DFT results

1. CrMoCN [R3m]: AM05 magnetic moment 0.32 μB per atom
2. Ag3VF8 [Cmcm]: r2SCAN magnetic moment 0.00 μB per atom
3. Mn4HgO8 [C2/m, monoclinic], fixed Mn4ZnO8 cell: PBE magnetic moment 0.13 μB per atom
4. Pt2MnSe3 [P-3m1], on the lattice of Pt2HgSe3: r2SCAN magnetic moment 0.82 μB per atom
5. V10BSi6 [P-31m]: PBE magnetic moment 0.00 μB per atom
6. Ni2Bi3Sb [P21, monoclinic]: PBE magnetic moment 0.00 μB per atom
7. FeCo2NiB4 [Pm], -3% biaxial strain in the (100) plane: PBE magnetic moment 0.02 μB per atom
8. ScFeCl6, sheet, -1% biaxial strain in its plane: PBEsol magnetic moment 0.62 μB per atom
9. CoPdCu [P3m1, trigonal]: r2SCAN magnetic moment 0.74 μB per atom
10. vanadium borate [R-3c, rhombohedral], fixed CrBO3 cell: PBE magnetic moment 0.40 μB per atom; vs observed: unstrained VBO3 (R-3c): saturation moment per atom 0.362 μB (single crystal, static magnetisation)
11. IrCo2Ni [Pmmm, orthorhombic]: PBEsol (remark: not the ground state) magnetic moment 1.01 μB per atom
12. MnFe4 [I4/mmm, tetragonal]: PBEsol (remark: doubtful) magnetic moment 1.38 μB per atom
13. Sr2TiRuO6 [I4/m, tetragonal]: revPBE magnetic moment 0.19 μB per atom
14. FeCoPtNi [Pmmm], -0.8% biaxial strain in the (010) plane: LDA magnetic moment 1.35 μB per atom; vs observed: unstrained Fe0.25Co0.25Ni0.25Pt0.25 (alloy, Fm-3m): saturation moment per atom 1.464 μB (magnetization isotherm at 50 K)
15. Li4VH4 [I4/m]: optB88-vdW (remark: not the ground state) magnetic moment 0.33 μB per atom
16. IrRhCo2 [P3m1, trigonal]: vdW-DF-cx magnetic moment 0.81 μB per atom
17. α-cobalt [P63/mmc, hexagonal]: r2SCAN magnetic moment 1.76 μB per atom; vs observed: saturation moment per atom 1.71 μB (hcp)
18. Co2NCl [P3m1, trigonal]: AM05 magnetic moment 0.32 μB per atom
19. CoFePt3Ni3 [P-4m2, tetragonal]: RPBE magnetic moment 1.05 μB per atom
20. Li2HgCrF7 [Ima2, orthorhombic]: PBE+U magnetic moment 0.27 μB per atom
21. PdFe [R-3m, rhombohedral]: r²SCAN+rVV10 magnetic moment 1.66 μB per atom; vs observed: PdFe (disordered fcc, Fm-3m): saturation moment per atom 1.5 μB (298 K, atomically disordered)
22. Cu2SeSO8 [Amm2], -2% biaxial strain in the (001) plane: PBEsol magnetic moment 0.17 μB per atom
23. NaLiFe2F6 [Amm2]: LDA magnetic moment 0.80 μB per atom
24. B2 MnZn [Pm-3m], +1.6% biaxial strain in the (001) plane: r2SCAN magnetic moment 0.00 μB per atom